With PBE+U, we obtain for Eu2Ni5Zn5 (No. 47) a largest on-site spin moment of 6.720 μB.

With mBEEF, we obtain for K2MoBr5I (No. 107) a largest on-site spin moment of 1.783 μB.

With HISS, we obtain for BaSrZrMnO6 (No. 216) (spins parallel) a largest on-site spin moment of 2.627 μB.

Calculations on GdY3Ti4O12 (No. 6) with r²SCAN (remark: not the ground state) yield a largest on-site spin moment of 6.944 μB.

With HSEsol, we obtain for vanadium(IV) telluride (No. 187) (on the lattice of MoTe2) a largest on-site spin moment of 1.391 μB.

Calculations on RbIrSbO6 (No. 149) (+3.6% shear strain between [11-20] and [0001]) with r²SCAN yield a largest on-site spin moment of 1.519 μB, an E(ε) − E(0) of 0.943 meV/atom and a shear stress σs of 0.470 GPa.

Measurements on unstrained Pb2FeTaO6 (alloy, R3m) find an ordered moment of 3.08 μB (for Fe, 10 K, neutron powder diffraction). Calculations on lead ferrotantalate (No. 25) (+2% uniaxial strain along [001], other dimensions held) with LAK (remark: not the ground state) yield a largest on-site spin moment of 4.149 μB.

Calculations on VAu2 (No. 63) (+3.6% biaxial strain in the (010) plane) with HSE (remark: doubtful: the result may have an error that comes from the set-up or the analysis) yield a largest on-site spin moment of 2.543 μB.

Calculations on Y2ZnMnO6 (No. 12) (spins alternating (110) planes) with GGA-PBEsol yield a largest on-site spin moment of 2.392 μB and an energy referenced to the solution from a ferromagnetic initial guess of -6.51 meV per Mn atom.

With SCAN+rVV10, we obtain for MnPdSeS3 (No. 8) (+0.8% uniaxial strain along [010]) a largest on-site spin moment of 3.126 μB, an E(ε) − E(0) of 0.406 meV/atom and a uniaxial stress (+ tensile, − compressive) of 0.910 GPa.

Calculations on CuGe2O5 (No. 2) (on the lattice of CdGe2O5) with HSE yield a largest on-site spin moment of 0.779 μB.

Calculations on Cs2CaMn2Te4 (No. 12) with GGA-PBEsol (remark: not the ground state) yield a largest on-site spin moment of 4.088 μB.

Calculations on Sr2HfNiO6 (No. 123) (-1.5% biaxial strain in the (110) plane) with r²SCAN yield a largest on-site spin moment of 0.609 μB, an E(ε) − E(0) of 6.071 meV/atom and an avg. in-plane stress (+ = tension) of -5.118 GPa.

With r²SCAN, we obtain for H8Mn3P2O12 (No. 14) (remark: not the ground state) a largest on-site spin moment of 4.407 μB.

Calculations on SrVAlS4 (No. 125) with N12 yield a largest on-site spin moment of 1.763 μB.

Calculations on NaFeH3 (P63/mmc) (spins 90° spiral) with GGA-PBEsol yield a largest on-site spin moment of 0.066 μB.

In the lab, NiWO4 (P2/c) shows an ordered moment of 2.25 μB (for Ni, by neutron diffraction, on a single crystal). Calculations on nickel tungsten oxide (No. 13) with r²SCAN (remark: not the ground state) yield a largest on-site spin moment of 1.677 μB.

Calculations on FePd4Au (No. 47) (spins 90° spiral) with r²SCAN yield a largest on-site spin moment of 3.544 μB and an energy relative to the FM-initialized state of 79.90 meV per Fe atom.

With r²SCAN+SOC, we obtain for CrPt2In (No. 123) (-1.2% biaxial strain in the (001) plane) a largest on-site spin moment of 3.734 μB and a largest orbital moment magnitude on any atom of 0.034 μB.

Calculations on Sr2LaRuO6 (No. 2) with vdW-DF-cx yield a largest on-site spin moment of 1.892 μB.

Calculations on CrWN2 (No. 8) (-2.25% biaxial strain in the (001) plane, other dimensions held) with HSE yield a largest on-site spin moment of 3.003 μB.

Calculations on Ag2FeCuP2O8 (P-4) (-1.5% uniaxial strain along [001]) with r²SCAN+rVV10 yield a largest on-site spin moment of 3.618 μB.

With HSE12s, we obtain for Cr2Se2ClI (No. 25) (+3% biaxial strain in the (001) plane) a largest on-site spin moment of 3.234 μB.

Calculations on W3VTe8 (P-6m2) with r²SCAN+rVV10 yield a largest on-site spin moment of 1.208 μB.

With LC-ωPBE, we obtain for RbCrSe2O8 (P-3) (on the lattice of RbCrS2O8) a largest on-site spin moment of 2.828 μB.

Calculations on Li14Mn2O9 (No. 147) with HSE yield a largest on-site spin moment of 4.071 μB.

With GGA-PBEsol, we obtain for MnFe2Pt2Co5 (No. 99) (remark: doubtful) a largest on-site spin moment of 2.713 μB.

As measured, Ba3CoNb2O9 (P-3m1) has an ordered moment of 1.02 μB (for Co, 0.244 K, neutron powder diffraction). Calculations on triple perovskite barium cobalt niobate with HSE yield a largest on-site spin moment of 2.728 μB.

With TASK, we obtain for Ba3NiO4 (No. 167) a largest on-site spin moment of 1.432 μB.

With MGGAC, we obtain for CsScMnI6 (No. 149) (+3% biaxial strain in the (0001) plane, other dimensions held) a largest on-site spin moment of 4.542 μB.

With r²SCAN+rVV10, we obtain for TiMn2S6 (No. 12) a largest on-site spin moment of 3.117 μB.

With DFT-LDA, we obtain for VGaF3 (No. 221) a largest on-site spin moment of 2.098 μB.